Calculated properties

PBE run on rhombohedral KNbO3 in R3m, -2% uniaxial strain along [0001] finished: static dielectric constant = 33.0 [lab value: unstrained KNbO3 (Amm2): static permittivity 1000 (component relevant to r42)]
rev-vdW-DF2 run on GaN in P6_3/mmc finished: C11 = 336.7 GPa, C12 = 215.2 GPa, C13 = 3.20 GPa, C33 = 22.87 GPa, C44 = -2.41 GPa
PBEsol run on ZrGe2SiO8 in C2, C2 order with 50% unlike pairs finished: formation energy from the elements = -2.33 eV atom⁻¹
HSE06@PBE run on Si2N2O in Cmc21, +2.4% biaxial strain in the (001) plane, other dimensions held finished: calculated energy band gap = 6.11 eV
PBE run on Ba3SnTi2O9 in P4/mmm, +1% biaxial strain in the (100) plane finished: volume per atom = 13.7 Å^3/atom
PBEsol run on CdSeMoO6, two-dimensional crystal, +3% biaxial strain in its plane finished: direction-averaged hole mass m_h (harmonic mean) = 2.292 m₀, E_strained − E_unstrained = 8.402 meV atom⁻¹, mean in-plane 2D stress (positive = tensile) = 3.552 N/m
vdW-DF-C09 run on h-BN, -2% uniaxial strain along [1-100] finished: E_strained − E_unstrained = 9.695 meV atom⁻¹, longitudinal stress in uniaxial tension (+) or compression (−) = -18.19 GPa
PBEsol run on Ga2SeS, sheet, +2% biaxial strain in its plane finished: lowest zone-centre optic mode frequency (negative when imaginary) = 60.40 cm-1
r2SCAN run on ordered Ba0.5Sr0.5ZrO3 in Cmcm, -0.8% biaxial strain in the (001) plane finished: volume per atom = 14.3 Å^3/atom
revPBE run on ZrWTi2C4 in R-3m, +1.5% biaxial strain in the (0001) plane finished: density of states within about 0.2 eV of the Fermi energy = 0.295 states/eV per atom
LDA run on CuInSn2 in P-6m2 finished: volume per atom = 22.6 Å^3/atom
PET-OMAD-S (machine-learned potential) run on cubic WO3 finished: G_VRH = 125.0 GPa, Hill Young's modulus E_H = 318.3 GPa, C11 = 614.2 GPa, C12 = 43.81 GPa, C44 = 66.56 GPa, Hill-averaged Poisson ratio = 0.273
rev-vdW-DF2 run on skippenite (Bi2Se2Te) finished: volume per atom = 30.8 Å^3/atom [lab value: volume 29.43 Å³/atom (diffraction)]
PET-OMat-S (machine-learned potential) run on rock-salt AgCl in Fm-3m finished: volume per atom = 22.0 Å^3/atom [lab value: volume 21.33 Å³/atom (diffraction)]
PBEsol run on EuSnN2 in P3m1 finished: net magnetic moment μ = 1.65 μ_B/atom
PBEsol run on La2Ni7 in R-3m, +1% biaxial strain in the (0001) plane finished: strain perpendicular to the (0001) plane = -0.855 %
LDA run on Mn2Co2N in Cmmm finished: net magnetic moment μ = 1.30 μ_B/atom
PBEsol run on SnSi4CGe4 in R3m, at 2 GPa finished: a = 3.799 Å, c = 47.49 Å, crystallographic density D_x = 4.477 g cm⁻³, mean NN distance = 2.301 Å, minimum first-shell distance around Si = 2.239 Å, d_max from Si to its first coordination shell = 2.378 Å
PBEsol run on TaVMoO8 in Cm, -0.75% biaxial strain in the (010) plane finished: a = 19.79 Å, unit cell dimension b = 3.756 Å, c = 3.878 Å, crystallographic density D_x = 5.253 g cm⁻³, mean NN distance = 1.791 Å, minimum first-shell distance around Ta = 1.865 Å
r2SCAN+D3(BJ) run on GaP in R-3m finished: direction-averaged hole mass m_h (harmonic mean) = 0.236 m₀ [lab value: GaP (F-43m): hole mass 0.6 m_e (weighted average)]
PBE+D3(BJ) run on ordered W0.25Mo0.75S2 in Imm2, +2% biaxial strain in the (010) plane, other dimensions held finished: direction-averaged hole mass m_h (harmonic mean) = 0.645 m₀, E_strained − E_unstrained = 11.56 meV atom⁻¹, mean biaxial stress (tension positive) = 5.384 GPa
PBEsol run on Pd3Ni5 in P2/m finished: minimum first-shell distance around Ni = 2.487 Å, d_max from Ni to its first coordination shell = 2.723 Å
r2SCAN run on Mg2ZrO4 in Fd-3m finished: lowest zone-centre optic mode frequency (negative when imaginary) = 163.3 cm-1
LDA run on Ag3Cu3Sn2 in Pmm2, +0.75% biaxial strain in the (001) plane finished: density of states within about 0.2 eV of the Fermi energy = 0.258 states/eV per atom